{"compound": "LiLa intermetallic", "space_group": "#123", "method": "PBE", "D(E) averaged from about 0.4 eV below to about 0.4 eV above E_F [states/eV per atom]": 1.432, "shear modulus (VRH average) [GPa]": 10.80, "Young's modulus (Voigt–Reuss–Hill average) [GPa]": 27.96, "ν_VRH": 0.295, "longitudinal wave speed c_L in a polycrystal [km/s]": 3.000, "v_t (polycrystal) [km/s]": 1.619}
{"compound": "VH2 (vanadium hydride)", "space_group": "#225", "system": "on the lattice of NbH2", "method": "PW91", "magnetic moment [μ_B/atom]": 0.0}
{"compound": "LiAg intermetallic", "space_group": "#187", "system": "on the lattice of LiPt", "method": "r2SCAN", "remark": "doubtful", "ρ_ph(300 K) in the ab plane [micro-ohm cm]": 5.245, "λ_ep": 0.333, "electronic mean free path ℓ at 300 K [nm]": 15.62}
{"compound": "c-BP", "method": "PBEsol", "a [Å]": 4.521, "calculated density [g/cm³]": 3.003, "mean distance to the closest neighbouring atom [Å]": 1.958, "shortest B nearest-neighbor distance [Å]": 1.958, "experimental value": "a = 4.538 Å, density = 2.89 g/cm³"}
{"compound": "CaAl2Si2-type BaCd2As2", "space_group": "P-3m1", "method": "HSE06@PBE", "calculated minimum direct band gap [eV]": 0.926, "experimental value": "band gap = 0.73 eV (powder, photoluminescence)"}
{"compound": "HfMoN", "space_group": "P3m1", "system": "on the lattice of HfMoC", "method": "PBEsol", "ρ_ph(300 K) in the ab plane [micro-ohm cm]": 23.74, "c-axis resistivity due to electron-phonon scattering at 300 K [micro-ohm cm]": 19.33, "λ_ep": 0.422, "electronic mean free path ℓ at 300 K [nm]": 6.379}
{"compound": "fluorite-type LuH2", "space_group": "#225", "method": "LDA", "D(E) averaged from about 0.2 eV below to about 0.2 eV above E_F [states/eV per atom]": 0.193, "⟨v_F⟩ [10⁵ m/s]": 7.104, "intraband plasma frequency ω_p (isotropic average) [eV]": 5.136, "orientation-averaged ρλ product [10⁻¹⁶ Ω m²]": 13.54}
{"compound": "AlBP2", "space_group": "#115", "system": "+2% uniaxial strain along [100]", "method": "PBE+D3", "energy difference ΔE with respect to the unstrained lattice [meV atom⁻¹]": 3.734, "σ (uniaxial, tension positive) [GPa]": 3.770}
{"compound": "TiTaCN", "space_group": "P4/mmm", "method": "PBEsol", "calculated density [g/cm³]": 10.40, "mean distance to the closest neighbouring atom [Å]": 2.166, "a [Å]": 3.063, "c-axis lattice parameter [Å]": 4.334, "average of the 6 shortest interatomic distances from the Ta site [Å]": 2.167}
{"compound": "A15 Ta3Si", "space_group": "#223", "method": "PET-OMAD-S (machine-learned potential)", "ΔH_f [eV atom⁻¹]": -0.3, "experimental value": "Ta3Si (P42/n): formation enthalpy = -154 kJ/mol (298 K)"}
{"compound": "BaCu2Se2 (barium copper selenide)", "space_group": "#139", "system": "-1.5% biaxial strain in the (001) plane, other dimensions held", "method": "PBEsol", "energy difference ΔE with respect to the unstrained lattice [meV atom⁻¹]": 4.712, "direction-averaged in-plane stress σ_ip (positive for tension) [GPa]": -2.427}
{"compound": "Al2PAs", "space_group": "I-42d", "method": "GFN1-xTB (tight binding)", "shear modulus (VRH average) [GPa]": 33.82, "Young's modulus (Voigt–Reuss–Hill average) [GPa]": 87.18, "elastic stiffness coefficient c11 [GPa]": 98.26, "elastic stiffness coefficient c12 [GPa]": 53.68, "elastic stiffness coefficient c13 [GPa]": 54.60, "elastic stiffness coefficient c33 [GPa]": 96.89}
{"compound": "zinc blende Si0.5Ge0.5", "system": "-2.4% biaxial strain in the (001) plane", "method": "PBEsol", "calculated density [g/cm³]": 4.018, "mean distance to the closest neighbouring atom [Å]": 2.383, "minimum first-shell distance around Si [Å]": 2.383, "maximum distance from Si to its first-shell neighbors [Å]": 2.383, "relative change in the (001) interplanar spacing [%]": 1.850}
{"compound": "ordered Mg0.5Cd0.5Se", "space_group": "#156", "method": "PBEsol", "a [Å]": 4.266, "c-axis lattice parameter [Å]": 13.81, "calculated density [g/cm³]": 4.497, "mean distance to the closest neighbouring atom [Å]": 2.595}
{"compound": "wurtzite AlP", "space_group": "#186", "method": "PBEsol", "shear modulus (VRH average) [GPa]": 44.31, "Young's modulus (Voigt–Reuss–Hill average) [GPa]": 113.6, "elastic stiffness coefficient c11 [GPa]": 152.1, "elastic stiffness coefficient c12 [GPa]": 60.91, "elastic stiffness coefficient c13 [GPa]": 45.44}
{"compound": "InB2N2P", "space_group": "#156", "method": "MACE-MPA-0 (machine-learned potential)", "ΔH_f [eV atom⁻¹]": -0.1}
{"compound": "MgBNi3", "space_group": "#221", "method": "PET-OMAD-S (machine-learned potential)", "remark": "without LO-TO splitting", "highest-frequency Γ mode without LO–TO splitting [1/cm]": 654}
{"compound": "γ-TiAl", "space_group": "P4/mmm", "system": "+3% biaxial strain in the (001) plane", "method": "r2SCAN", "in-plane ρ_0 × λ (⊥ c) [10⁻¹⁶ Ω m²]": 8.230, "out-of-plane (c-axis) ρλ product [10⁻¹⁶ Ω m²]": 10.91, "direction-averaged in-plane stress σ_ip (positive for tension) [GPa]": 4.747}
{"compound": "B2 ZnAu", "method": "PBEsol", "calculated density [g/cm³]": 14.24, "mean distance to the closest neighbouring atom [Å]": 2.709, "a [Å]": 3.128, "average of the 8 shortest interatomic distances from the Zn site [Å]": 2.709, "experimental value": "a = 3.19 Å (diffraction)"}
{"compound": "rock salt ZrC", "space_group": "#225", "system": "at 12 GPa", "method": "PBEsol", "calculated E_g [eV]": 0.0}
{"compound": "KLaTe2 (potassium lanthanum telluride)", "space_group": "#166", "method": "HSE06", "calculated E_g [eV]": 2.2}
{"compound": "ordered GaP0.75As0.25", "space_group": "#115", "method": "GW (G0W0 from PBE)", "calculated E_g [eV]": 1.9, "experimental value": "GaP0.75As0.25 (alloy, F-43m): band gap = 2.12 eV (300 K, indirect, single-crystal epitaxial film, optical measurement)"}
{"compound": "WMoGe2Si2", "space_group": "P4mm", "method": "LDA", "ΔH_f [eV atom⁻¹]": -0.3}
{"compound": "LiAlGeO4", "space_group": "#82", "method": "PET-MAD-S 1.6 (machine-learned potential)", "elastic stiffness coefficient c44 [GPa]": 57.30, "ν_VRH": 0.257, "longitudinal wave speed c_L in a polycrystal [km/s]": 5.817, "v_t (polycrystal) [km/s]": 3.327, "elastic-constant Debye temperature T_D [K]": 479.2}